DFT results

Ti$_{4}$CN$_{3}$ (Pm$\bar{3}$m), dilute Sr impurity by DFT-r2SCAN → enthalpy of solution of Sr 2.51 eV, dissolution energy of strontium at saturation 3.26 eV, Sr impurity relaxation volume Ω$_{rel}$ 13.0 Å^3
Th$_{5}$Ge$_{3}$ (P6$_{3}$/mcm) by r²SCAN, for its lowest face → surface energy γ 1.19 J m⁻², work function 3.16 eV
La$_{16}$IrSi$_{11}$(210) slab (P$\bar{4}$) by DFT-r2SCAN → E$_{surf}$ 1.02 J m⁻²
Y3GeSe2 (Immm), (103) surface by r²SCAN+rVV10 → E$_{surf}$ 0.86 J m⁻²
VCoAl (Cmcm) by DFT-r2SCAN → enthalpy of formation -0.37 eV atom⁻¹
Fe$_{3}$Al$_{2}$Ge (P6$_{3}$/mmc) by DFT-r2SCAN → K$_{0}$ 143 GPa
2H-CdI$_{2}$ by DFT-HSE06 → calculated band gap 3.28 eV [experiment: band gap 3.48 eV (an indirect gap, at 77 K, by optical absorption, on a single crystal)]
double perovskite Ca$_{2}$InTaO$_{6}$ by DFT-r2SCAN → enthalpy of formation -2.98 eV atom⁻¹